First-principles data

trigonal Sr2CdZnO2S2 (P3m1) by SCAN+rVV10 → volume 20.1 A^3/atom
trigonal GeSeO (P31) by LDA → volume 19.9 A^3/atom
tetragonal Nb7Mo (I4/mmm) by HSE06 → volume 17.5 A^3/atom
tetragonal carbon diselenide (CSe2) (P42/mnm) by rev-vdW-DF2 → volume 30.5 A^3/atom
CO2 (Pbcn) by r2SCAN+D3(BJ)-ATM → volume 14.4 A^3/atom [experiment: CO2 (Pa-3): volume = 14.82 Å³/atom (150 K, diffraction)]
trigonal In4GaYN6 (P3) by SevenNet-l3i5+D3(BJ) (machine-learned potential) → volume 15.3 A^3/atom
orthorhombic SrLaAgSTe2 (Cmcm) by PBEsol → volume 28.3 A^3/atom
trigonal SrBa3Au4 (P3m1) by PET-OMAD-S (machine-learned potential) → volume 37.7 A^3/atom
rhombohedral KReBr6 (R-3), biaxial ε∥ = -2%, (0001) plane by PBEsol → volume 31.0 A^3/atom
monoclinic MgAl2Se2S2 (C2) by MACE-MPA-0+D3(BJ) (machine-learned potential) → volume 22.7 A^3/atom
LaV2O6 (C2/m), +3% biaxial strain in the (010) plane by r²SCAN → volume 15.9 A^3/atom
wolframite-type gallium tantalate, biaxial ε∥ = +1%, (001) plane by HSE06 → volume 10.7 A^3/atom
tetragonal HfZrPt2Pd4 (P4/mmm) by r²SCAN → volume 16.0 A^3/atom
orthorhombic zinc aluminate (ZnAl2O4) (Cmcm) by PBEsol → volume 8.7 A^3/atom [experiment: ZnAl2O4 (Fd-3m): volume = 9.44 Å³/atom (diffraction)]
orthorhombic Cs2FeSe2 (Ibam) by PET-OMat-S (machine-learned potential) → volume 36.7 A^3/atom
rhombohedral Pb3MgSe4 (R-3m) by GFN1-xTB (tight binding) → volume 24.5 A^3/atom
trigonal ZrTiNi2Au2Al2 (P3m1) by LDA → volume 15.2 A^3/atom
monoclinic ZrV2Te4 (Cm) by MACE-MPA-0 (machine-learned potential) → volume 25.4 A^3/atom
monoclinic C2N4O4Te3 (C2/c) by r2SCAN+D3(BJ) → volume 17.6 A^3/atom
trigonal cesium hexafluoroplatinate(IV) (Cs2PtF6) (P-3m1) by CHGNet 0.3.0 (machine-learned potential) → volume 20.3 A^3/atom
LiNbO3-type zinc metatitanate (R3c) by PET-OMAD-S (machine-learned potential) → volume 10.2 A^3/atom
tetragonal Ti2VAu (P4/mmm) by PET-OMat-S (machine-learned potential) → volume 16.0 A^3/atom
monoclinic Ba2BiTaO6, biaxial ε∥ = -3%, (010) plane by MACE-MPA-0 (machine-learned potential) → volume 15.8 A^3/atom
μ-Mo6Co7, under 3 GPa pressure by PBEsol → volume 12.1 A^3/atom [experiment: Mo6Co7 (R-3m) at ambient pressure: volume = 12.90 Å³/atom (diffraction)]